DFT results

[TM] SnS2 in I-42d: volume = 27 Å³ per atom
[r²SCAN] Sn₂C in No. 119: volume = 22 Å³ per atom
[r²SCAN] Bi₂Mn₂Ba in No. 139, under an applied pressure of 2 GPa: volume = 29 Å³ per atom
[PET-OMAD-S (machine-learned potential)] Sn₃IrLa in No. 107: volume = 25 Å³ per atom
[HSE12s] VCo₂Si₂ in No. 139: volume = 12 Å³ per atom
[PET-OMat-S (machine-learned potential)] Ba₄P₂ClBr in No. 10: volume = 37 Å³ per atom
[GGA-PBEsol] SnGe in No. 164, under an applied pressure of 4 GPa: volume = 27 Å³ per atom
[GGA-PBEsol] ditantalum silicide (Ta₂Si) in No. 164, -1% (101̄0) biaxial strain: volume = 17 Å³ per atom
[vdW-DF2] Al₄NiRhRu₂ in No. 25, -2% uniaxial strain parallel to [100]: volume = 14 Å³ per atom
[r²SCAN] NaCl-type lanthanum phosphide: volume = 28 Å³ per atom; vs observed: volume 27.18 Å³/atom (diffraction)
[r²SCAN] Mo₃TiZr₂N₆ in No. 149: volume = 11 Å³ per atom
[BEEF-vdW] Zr₂S₄Br₃Cl in No. 1: volume = 28 Å³ per atom
[MACE-MPA-0 (machine-learned potential)] BaPdSi3 in I4mm: volume = 20 Å³ per atom
[LDA] K₃Rb₃OSe₂ in No. 42: volume = 28 Å³ per atom
[MACE-MPA-0 (machine-learned potential)] InNbTi₂ in No. 65: volume = 18 Å³ per atom
[HISS] wurtzite-stannite HgCu₂GeS₄: volume = 20 Å³ per atom; vs observed: HgCu2GeS4 (I-42m): volume 19.84 Å³/atom (diffraction)